AlWTi in Fmm2 by PET-OMat-S (machine-learned potential) -> formation energy -0.18 eV per atom
PtMn3(0001) slab in P6_3/mmc, 4.0 Å thick layer by GGA-PBEsol (remark: doubtful) -> work function 5.22 eV
SnAl3Y2Si in Cm, substitutional Sb impurity at the Sn site (SbSn), 1 out of 4 by GGA-PBEsol -> substitution energy -0.18 eV
WTe2 in Pmn2_1, 2D sheet, 1-layer by GGA-PBE -> work function 4.26 eV; vs expt.: WTe2 (Pmn21): work function 4.9 eV ((001) face, laser ARPES)
AlGaO3 in Cm, substitutional Ti impurity at the Ga site (TiGa) (4-fold site), 1 out of 6 by GGA-PBEsol -> substitution energy -1.18 eV
2H-Au(0001) slab, 17.1 Å thick layer by GGA-PBE -> work function 5.19 eV; vs expt.: Au (Fm-3m): work function 4.9 eV (293 K, typical value)
HfZrC2 in R-3m, Cl substituting for C, 1 in 32 by r²SCAN+rVV10 (remark: doubtful) -> substitution energy 0.28 eV
SnSiO4 in Cmmm, (010) surface, 6.4 Å film by HSE06@PBE -> electron affinity 5.53 eV